DFT results

| Formula | Space group | Case | Theory | Remark | Result | experiment |
|---|---|---|---|---|---|---|
| YMnNiGe2 | I-4m2 | (100) surface, 6.0 Å film | r²SCAN | - | average DOS within approximately ±0.2 eV of the Fermi level 0.545 states/eV per atom; maximum local spin moment 4.032 Bohr magnetons | - |
| BaSnF₆(001) slab | Fm-3m, cubic | 13.6 Å thick film | HSE | - | conduction band minimum below the vacuum level 2.84 eV | - |
| TaNbW₂Co₈ | P3m1, trigonal | neutral cobalt monovacancy (site 2 of 4), 36-atom simulation cell | r²SCAN | - | avg. 1NN radial relaxation around the defect (+ outward, − inward) -0.079 Å; maximum host-atom displacement 0.088 Å | - |
| LaCrS3 | Pnma | (001) surface, 19.4 Å film | GAM | - | calculated band gap 0.43 eV | - |
| Pd₂NiTe₆ | P-31m, trigonal | - | r²SCAN | - | average DOS within approximately ±0.4 eV of the Fermi level 0.469 states/eV per atom | - |
| RhPt₅In₂ | Pbam, orthorhombic | neutral platinum monovacancy (site 3 of 3), 32-atom simulation cell | HSE | - | average DOS within approximately ±0.4 eV of the Fermi level 0.571 states/eV per atom | - |
| BSe | R3m, rhombohedral | - | r²SCAN | - | calculated E_g^dir 3.350 eV | - |
| La₂CrAl₃(10-10) slab | P6₃/mmc, hexagonal | 14.8 Å thick film | N12 | - | magnetization M 0.47 μB per atom | - |
| AlB4N5 | Imm2 | neutral Al-on-B antisite (site 2 of 2), 50-atom cell, from the pure elements | SevenNet-0+D3(BJ) (machine-learned potential) | doubtful: the cell isn't fully relaxed | E_f 0.91 eV | - |
| Hf₃Ti₂W | Cmmm, orthorhombic | - | PET-MAD-S 1.6 (machine-learned potential) | - | Hill shear modulus 40.09 GPa; Young's modulus (Voigt–Reuss–Hill average) 106.8 GPa; highest zone-center phonon frequency of the computed cell 192.8 1/cm; Poisson's ratio from the Hill-averaged bulk and shear moduli 0.332; polycrystalline longitudinal elastic wave velocity v_l 3.723 km/s; isotropic aggregate V_S 1.868 km/s | - |
| HfWN(11-20) slab | P3m1, trigonal | 7.8 Å thick film | HSE12s+SOC | - | calculated band gap 0.00 eV | - |
| AuCu₂Zn(100) slab | I-4m2, tetragonal | 9.4 Å thick film | r²SCAN | doubtful | average DOS within approximately ±0.2 eV of the Fermi level 0.247 states/eV per atom | - |
| MnRu₂As(110) slab | Fm-3m, cubic | 4.2 Å thick film | PBEsol+DMFT | - | largest screened d-shell local moment in the paramagnetic phase 3.618 Bohr magnetons; max. instantaneous d moment 3.775 Bohr magnetons | - |
| La₂MnZnN | P4/mmm, tetragonal | neutral zinc-on-lanthanum antisite, 30-atom simulation cell | r²SCAN | - | maximum host-atom displacement 0.448 Å | - |
| VMoN(100) slab | P4/nmm, tetragonal | 5.8 Å thick film | vdW-DF2 | - | average DOS within approximately ±0.2 eV of the Fermi level 0.790 states/eV per atom | - |
| RbNaS(100) slab | P4/nmm, tetragonal | 11.6 Å thick film | WC | - | valence band maximum below the vacuum level 3.66 eV | - |
| CaMgS₂(001) slab | Cmcm, orthorhombic | 16.4 Å thick film | HSE | - | calculated E_g^dir 4.262 eV | - |
| Ba₂UMnS₆ | Fm-3m, cubic | - | PBEsol+SOC | doubtful: the gap is so narrow that the bands may be crossed or inverted | calculated band gap 0.10 eV | - |
| In₂Ga₂BAs₅(11-20) slab | R3m, rhombohedral | 8.0 Å thick film | HSE | - | valence band maximum below the vacuum level 5.20 eV | - |
| SrGa₂O₄ | Fd-3m, cubic | - | GGA-PBEsol | - | static k value 12.7 | SrGa2O4 (P21/c): static permittivity = 9.2 (ceramic, microwave frequency, sintered at 1275 C) |
| YMnC₂ | P6₃/mmc, hexagonal | neutral carbon monovacancy, 32-atom simulation cell | GGA-PBEsol | doubtful: the cell isn't fully relaxed | average DOS within approximately ±0.4 eV of the Fermi level 0.568 states/eV per atom; DOS spin polarization near E_F 9.77 %; total spin magnetic moment of the cell 12.92 Bohr magnetons; maximum local spin moment 2.055 Bohr magnetons | - |
| K₂NiF₆(110) slab | Fm-3m, cubic | 11.4 Å thick film | HISS | - | conduction band minimum below the vacuum level 5.76 eV | - |
| RbNiBr₃(11-20) slab | P6₃/mmc, hexagonal | 10.9 Å thick film | GGA-PBEsol | not the ground state | magnetization M 0.40 μB per atom | - |
| La₃Ru | Pnma, orthorhombic | iron incorporated on the ruthenium sublattice, 1 out of 8 | HSE | - | average DOS within approximately ±0.4 eV of the Fermi level 0.847 states/eV per atom | - |
| GaAl3N4 | Cc | B substituting for Ga, 1 in 4 | DD-RSH-CAM | - | calculated largest spacing between adjacent energy levels near the Fermi level 5.393 eV; calculated gap between the highest occupied and lowest unoccupied levels 5.393 eV | Al0.75Ga0.25N (alloy, wurtzite, P63mc): band gap = 5.25 eV (film, 300 K, deep-UV photoluminescence) |
| Cd2HgTe3 | Imm2 | (010) surface, 20.7 Å film | optB86b-vdW | - | conduction band minimum below the vacuum level 4.61 eV | - |
| TiPtNiZn | I-4m2 | (100) surface, 5.7 Å film | r²SCAN+rVV10 | - | work function 4.44 eV | - |
| V₄Rh₄Co(001) slab | I4/mmm, tetragonal | 3.6 Å thick film | r²SCAN | - | average DOS within approximately ±0.2 eV of the Fermi level 1.424 states/eV per atom | - |
| Sr₂ZnO₂I₂ | - | isolated sheet | HSEsol | - | conduction band minimum below the vacuum level 3.10 eV | - |
| CaLaInGa | F-43m, cubic | - | rVV10 | - | average DOS within approximately ±0.2 eV of the Fermi level 0.771 states/eV per atom; Fermi-surface average of v_F 4.750 10⁵ m/s | - |
| LiBaP | P-6m2 | Sr substituting for Ba, 1 in 8 | HSE | - | calculated largest spacing between adjacent energy levels near the Fermi level 1.412 eV; calculated gap between the highest occupied and lowest unoccupied levels 1.412 eV | - |
| SnSiO₃ | R-3, rhombohedral | - | DD-r²SCANH | - | calculated largest spacing between adjacent energy levels near the Fermi level 3.940 eV; calculated gap between the highest occupied and lowest unoccupied levels 3.940 eV | - |